Calculated properties

According to LAK, a sheet of SrBiSe2F (on the lattice of SrBiS2F) has a calculated bandgap of 1.3 eV. According to WC, MnFeCo3Ni3 [No. 99] (lattice fixed to that of MnFePd3Ni3) has a calculated bandgap of 0.0 eV. At the GLLB-SC level, monoclinic ZrO2 shows a calculated bandgap of 6.7 eV. Measurements on it find a band gap of 5.5 eV. According to DFT (LDA), Cs2Se [No. 194] (at a pressure of 1 GPa) has a calculated bandgap of 2.3 eV. At the DFT (LDA) level, rock-salt ScN [No. 225] (+1.6% isotropic strain within the (001) plane) shows a calculated bandgap of 0.0 eV. When unstrained ScN (Fm-3m) is measured, the band gap is 0.9 eV. According to DFT-PBE, Pb2TiSnO6 [No. 38] has a calculated bandgap of 2.0 eV. At the DFT-PBEsol level, CrNbO4 [No. 63] (remark: not the ground state) shows a calculated bandgap of 0.7 eV. When CrNbO4 (alloy, P42/mnm) is measured, the band gap is 2.39 eV (UV-vis diffuse reflectance). According to DFT (LDA), Ga2TeSe [No. 187] (remark: doubtful: the gap is so narrow that the bands may be crossed or inverted) has a calculated bandgap of 0.1 eV. As measured, GaTe0.5Se0.5 (alloy, monoclinic, C2/m) has a band gap of 1.8 eV (nanostructure, photoluminescence). At the DFT-PBEsol level, VNbO4 [I41md] (spins alternating (001) planes) shows a calculated bandgap of 0.0 eV. According to PBE0@PBE, SnGe2Se3 [C2/m] (remark: doubtful: the gap is so narrow that the bands may be crossed or inverted) has a calculated bandgap of 0.0 eV. At the DFT-PBEsol level, TaNbO5 [Pmn21] (+3% uniaxial strain along [001], other dimensions held) shows a calculated bandgap of 2.2 eV. At the r2SCAN+rVV10 level, Ag5PdSn2 [No. 25] shows a calculated bandgap of 0.0 eV.